Computed values

Task: estimate the DFT-PBE result for TaWGe4 (space group #65).
Answer: mean atomic volume 16.0 Å^3/atom

Task: estimate the TPSS result for MoGa (space group #198) (in the unit cell of MoSi).
Answer: calculated band-gap energy 0.00 eV

Task: estimate the PET-OMat-S (machine-learned potential) result for Pd5CuSn2 (space group #25).
Answer: K0 144 GPa

Task: estimate the PET-OMat-S (machine-learned potential) result for GeSi5N8 (space group R-3m) (-1% biaxial strain in the (0001) plane).
Answer: mean atomic volume 8.6 Å^3/atom

Task: estimate the SevenNet-l3i5 (machine-learned potential) result for Y2CdTe4 (space group #227) (under 1.5 GPa pressure).
Answer: mean atomic volume 35.0 Å^3/atom

Q: What does DFT-PBEsol give for Cd6Se5Te (space group #146) (uniaxial strain ε = +2% along [0001])?
A: The conduction-band effective mass is 0.05 m_e.

Q: What does PBE+D3(BJ)+SOC give for Ag7In3 (space group P3m1) (-2.25% biaxial strain in the (0001) plane, other dimensions held)?
A: The electronic density of states near the Fermi level (within about 0.2 eV) is 0.321 states/eV per atom.

Task: estimate the MACE-MPA-0 (machine-learned potential) result for breithauptite (nickel monoantimonide) (space group #194) (uniaxial strain ε = -2% along [0001]).
Answer: mean atomic volume 17.6 Å^3/atom
When unstrained NiSb (P63/mmc) is measured, the volume is 17.28 Å³/atom (diffraction).